Q: What does vdW-DF3-opt2 give for the (110) surface of ZrPdNiSn (F-43m) (6.8 Å film)?
A: The electron work function is 4.35 eV.

Q: What does HISS give for a (010) slab of Tl2PdClBr3 (Amm2, #38) (20.2 Å film)?
A: The electron affinity (EA) is 3.49 eV.

Task: estimate the PET-MAD-S 1.6 (machine-learned potential) result for I substituting for Te (next to 1 Nb and 2 W) in NbW2MoTe8 (Pmm2) (1 in 16) (remark: doubtful: it includes the strain energy of another functional's geometry).
Answer: substitution energy E_sub 0.14 eV

Task: estimate the SOGGA11 result for Ti2NbMo5 (I4/mmm).
Answer: DOS within ~0.4 eV of E_F 0.988 states/eV per atom

Task: estimate the HISS result for a (101) slab of ScTi2Ga4 (I4/mmm, #139) (16.6 Å film).
Answer: calculated VBM–CBM gap 0.00 eV

Task: estimate the optB88-vdW result for BaSrAl4Ge4 (Cmmm, #65) (remark: doubtful: it relaxed to a cell whose proportions differ from the given one's by over 8%).
Answer: ΔE_f -0.44 eV atom⁻¹

Q: What does PET-OMat-S+D3(BJ) (machine-learned potential) give for a (110) slab of K5HBr4 (I4/mmm, #139) (13.0 Å film)?
A: The surface energy γ is 0.17 J/m^2.

Task: estimate the BEEF-vdW result for HfTiNbN3 (P3m1, #156) (remark: doubtful: it includes the strain energy of another functional's geometry).
Answer: ΔE_f -1.42 eV atom⁻¹

Q: What does hybrid DFT (HSE06) give for S on the Br site (next to 2 In and 4 K) in K4InBr5 (I4/m, #87) (1 in 20)?
A: The calculated largest energy gap near the Fermi level is 2.279 eV, the calculated electronic gap between occupied and empty levels is 0.783 eV, the total spin moment per cell is 1 μB and the largest on-site spin moment is 0.242 μB.

Task: estimate the DFT (r2SCAN) result for Ge2SnSiO8 (P-1, #2).
Answer: electron effective mass m* 0.28 m_e

In the lab, undoped CdSnP2 (I-42d) shows a band gap of 1.17 eV.
Task: estimate the DFT (LDA) result for Ga substituting for Sn in chalcopyrite CdSnP2 (I-42d) (1 in 10).
Answer: calculated largest energy gap near the Fermi level 0.528 eV and calculated electronic gap between occupied and empty levels 0.000 eV

Task: estimate the DFT (r2SCAN) result for a neutral missing Ag atom (site 3 of 4) in Ag7Cu2 (C2/m, #12) (36-atom cell).
Answer: DOS within ~0.4 eV of E_F 0.278 states/eV per atom